First-principles data

Task: estimate the LDA result for the Pb_P defect (site 2 of 4) in RuSi₄P₄ (P1) (on 1 of 16 sublattice sites).
Answer: calculated largest spacing between adjacent energy levels near the Fermi level 0.889 eV and calculated energy separation between the highest filled and lowest empty states 0.000 eV
When undoped RuSi4P4 (P1) is measured, the band gap is 1.9 eV (powder, diffuse reflectance).

Task: estimate the r²SCAN0 result for the Mg_Cd defect in chalcopyrite cadmium tin diarsenide (on 1 of 8 sublattice sites).
Answer: calculated largest spacing between adjacent energy levels near the Fermi level 1.246 eV and calculated energy separation between the highest filled and lowest empty states 1.246 eV
Experimentally, undoped CdSnAs2 (chalcopyrite, I-42d) has a band gap of 0.26 eV (298 K).

Q: What does HSE06 give for the Al_Zn defect (next to 1 Se and 3 Te) in HgZn₃SeTe₃ (Amm2) (on 1 of 12 sublattice sites)?
A: The calculated largest spacing between adjacent energy levels near the Fermi level is 0.784 eV and the calculated energy separation between the highest filled and lowest empty states is 0.000 eV.

Task: estimate the DD-r²SCANH result for CsH (P63/mmc).
Answer: calculated largest spacing between adjacent energy levels near the Fermi level 4.579 eV and calculated energy separation between the highest filled and lowest empty states 4.579 eV
When CsH (Fm-3m) is measured, the band gap is 4.4 eV (at zero pressure).

Task: estimate the N12 result for the Sb_Sn defect in CaSnP₂O₈ (C2/m) (on 1 of 4 sublattice sites) (remark: doubtful).
Answer: calculated largest spacing between adjacent energy levels near the Fermi level 1.718 eV

Q: What does AM05 give for In₂Ga₅AlP₈ (P3m1)?
A: The calculated largest spacing between adjacent energy levels near the Fermi level is 0.770 eV and the calculated energy separation between the highest filled and lowest empty states is 0.770 eV.

Q: What does mBJ give for the neutral Cr_Al defect in CrAl (Fd3̄m) (32-atom supercell) (remark: doubtful)?
A: The calculated largest spacing between adjacent energy levels near the Fermi level is 0.338 eV and the calculated energy separation between the highest filled and lowest empty states is 0.338 eV.

Task: estimate the r²SCAN+D3(BJ) result for the Ge_Al defect in lithium aluminum diselenide (LiAlSe₂) (I4̄2d) (x_Ge = 25%).
Answer: calculated largest spacing between adjacent energy levels near the Fermi level 1.536 eV and calculated energy separation between the highest filled and lowest empty states 0.000 eV
In experiments on undoped LiAlSe2 (Pna21), the band gap is 3.6 eV (powder, optical band gap).

Task: estimate the r²SCAN0 result for In₄AlP₂As₃ (Cm).
Answer: calculated largest spacing between adjacent energy levels near the Fermi level 1.867 eV and calculated energy separation between the highest filled and lowest empty states 1.867 eV

Q: What does HSE06 give for Pb substituting for Sn in Ca2SnO4 (Pbam) (1 in 4)?
A: The calculated largest spacing between adjacent energy levels near the Fermi level is 3.838 eV and the calculated energy separation between the highest filled and lowest empty states is 3.838 eV.
Experiment gives undoped Ca2SnO4 (Pbam) a band gap of 5.05 eV.

Task: estimate the HSE06 result for the neutral Va_Se defect in Pb₅SSe₂Te₂ (Immm) (30-atom supercell).
Answer: calculated largest spacing between adjacent energy levels near the Fermi level 0.357 eV and calculated energy separation between the highest filled and lowest empty states 0.357 eV

Task: estimate the r²SCANh result for the Hf_Sc defect (site 2 of 2) in Sc₂TiVO₆ (R3) (x_Hf = 12.5%) (remark: not the ground state).
Answer: calculated largest spacing between adjacent energy levels near the Fermi level 0.930 eV, calculated energy separation between the highest filled and lowest empty states 0.000 eV, total spin magnetic moment of the cell 13 μB and maximum spin magnetic moment on a single atom 2.254 μB

Q: What does r²SCAN+rVV10 give for iron trifluoride (FeF₃) (I4₁/amd)?
A: The calculated largest spacing between adjacent energy levels near the Fermi level is 2.217 eV and the calculated energy separation between the highest filled and lowest empty states is 2.217 eV.

Q: What does r²SCANh give for a neutral Os vacancy in Ba2OsH6 (Fm-3m) (36-atom cell)?
A: The calculated largest spacing between adjacent energy levels near the Fermi level is 1.917 eV, the calculated energy separation between the highest filled and lowest empty states is 0.000 eV, the total spin magnetic moment of the cell is 2 μB and the maximum spin magnetic moment on a single atom is 0.641 μB.

Q: What does PBEsol give for RbTlS (R3m)?
A: The calculated largest spacing between adjacent energy levels near the Fermi level is 1.490 eV and the calculated energy separation between the highest filled and lowest empty states is 1.490 eV.

Q: What does r2SCAN give for Sc₃In₂AlN₆ (Pmm2)?
A: The calculated largest spacing between adjacent energy levels near the Fermi level is 1.700 eV and the calculated energy separation between the highest filled and lowest empty states is 1.700 eV.